Task: estimate the DFT-r2SCAN result for ScBeSi (I4₁md).
Answer: minimum over directions of the phonon-limited resistivity ρ at 300 K (r2SCAN, with SOC correction if any) 15.60 μΩ-cm

Q: What does DFT-r2SCAN give for TlLaTeSe (F4̄3m)?
A: The magnetization M is 0.00 μ_B/atom.

Q: What does r2SCAN+U give for Be₄Al₇CrO₁₆ (Pm)?
A: The incompressibility is 235 GPa.

Q: What does DFT-r2SCAN give for Ba7Ir6O19 (C2/m)?
A: The formation energy per atom is -1.90 eV per atom.

Task: estimate the r2SCAN0 result for La2W3O12 (P-421m).
Answer: calculated smallest valence-to-conduction band separation at the same k-point 7.09 eV, calculated density 5.26 g cm⁻³ and decomposition energy ΔEd (compound minus competing phases) 25 meV/atom
Experimentally, La2W3O12 (C2/c) has a density of 6570 kg/m³, or 6.57 g/cm³.

Q: What does DFT-HSE06 give for NaNiF5 (P212121)?
A: The calculated Eg is 3.40 eV.

Q: What does DFT-r2SCAN give for Ca3Fe5GaAs6 (P1)?
A: The magnetization M is 0.00 μ_B/atom.

Task: estimate the DFT-r2SCAN result for Mn₂Al₃Ge (C2).
Answer: formation energy per atom -0.15 eV per atom

Task: estimate the derived from AMSET without the carriers' screening of phonons (r2SCAN's bands fitted to HSE06's, with spin-orbit coupling), and from the phonons' Boltzmann equation (r2SCAN+rVV10) result for chalcopyrite CuGaTe₂.
Answer: maximum p-type thermoelectric figure of merit at 600 K (κL scaled from 300 K) 0.25

Q: What does DFT-r2SCAN give for Er₂Au₂Sn (P4₂/mnm)?
A: The volume is 22.5 Å³/atom.
Experiment gives it a volume of 22.39 Å³/atom (diffraction).

Q: What does AFQMC on the volume (against r2SCAN+rVV10) give for Tl2SiF6 (Fm-3m)?
A: The relative AFQMC correction to the equilibrium volume is 4.7 %.

Task: estimate the DFT-r2SCAN result for Sr₂EuMgSi₂O₈ (P1̄) (remark: the magnetic order is undecided).
Answer: maximum local magnetic moment 6.71 Bohr magnetons, μ_0M_s 0.46 T and min(E_non-FM) − EFM 0.0 meV per magnetic atom

Q: What does PBEsol+DMFT at 600 K with no U on the anions give for Fe2O3 (C2/m) (double counting: following, bands: pbesol, kelvin: 600, wavelength: 633)?
A: The paramagnetic band gap in the DMFT optical calculation is 2.7 eV, the reflectance at a wavelength of 633 nm from dynamical mean-field theory is 11 %, the absorption coefficient at a wavelength of 633 nm from dynamical mean-field theory is 0.0 per μm, the photon energy at α = 5 × 10⁴ cm⁻¹ for an insulator in DMFT is 3.0 eV and the α_sol (200 nm film, DMFT) is 8 %.
Measurements on Fe2O3 (hematite, R-3c) find a band gap of 2.3 eV (298 K, n-type).

Q: What does r2SCAN+rVV10 give for SnWS₂ (P6₃/mmc)?
A: The calculated density is 7.41 g cm⁻³, the decomposition energy ΔEd (compound minus competing phases) is 174 meV/atom, the energy of cohesion is 5.02 eV per atom and the D(EF) is 0.43 per eV per atom.

Task: estimate the DFT-r2SCAN result for Sn₅Ge (Ccce).
Answer: formation energy per atom 0.05 eV per atom

Q: What does DFT-r2SCAN give for Sr2MgH4F2 (C2/m)?
A: The calculated density is 3.06 g cm⁻³ and the energy of cohesion is 3.47 eV per atom.